Simulation summary

PBEsol predicts that CdCa2SeO6 (R3, no. 146) (keeping the Ca2CdTeO6 lattice) (remark: without LO-TO splitting) has a highest phonon wavenumber at q = 0 (without LO–TO splitting) of 612 1/cm.

r2SCAN gives cotunnite (PbCl2) (Pnma, no. 62) (at 4 gigapascals) (remark: without LO-TO splitting) a highest phonon wavenumber at q = 0 (without LO–TO splitting) of 242 1/cm.

r2SCAN predicts that SnRh2Li (Fm-3m, no. 225) (remark: without LO-TO splitting) has a highest phonon wavenumber at q = 0 (without LO–TO splitting) of 394 1/cm.

r2SCAN gives Cd2Hg2S3Te (R3m, no. 160) (remark: without LO-TO splitting) a highest phonon wavenumber at q = 0 (without LO–TO splitting) of 284 1/cm.

PET-OMat-S (machine-learned potential) gives Al3PdZr2 (R-3m, no. 166) (remark: without LO-TO splitting) a highest phonon wavenumber at q = 0 (without LO–TO splitting) of 440 1/cm.

r2SCAN+D3(BJ) gives SnMgF6 (P312, no. 149) (remark: without LO-TO splitting) a highest phonon wavenumber at q = 0 (without LO–TO splitting) of 608 1/cm.

PBEsol gives cubic spinel Ge3N4 (remark: without LO-TO splitting) a highest phonon wavenumber at q = 0 (without LO–TO splitting) of 825 1/cm. Experiment gives it a highest zone-centre phonon of 856 cm⁻¹ (powder, Raman spectroscopy).

HSE06 predicts that GaSrP (P4/nmm, no. 129) (remark: without LO-TO splitting) has a highest phonon wavenumber at q = 0 (without LO–TO splitting) of 396 1/cm.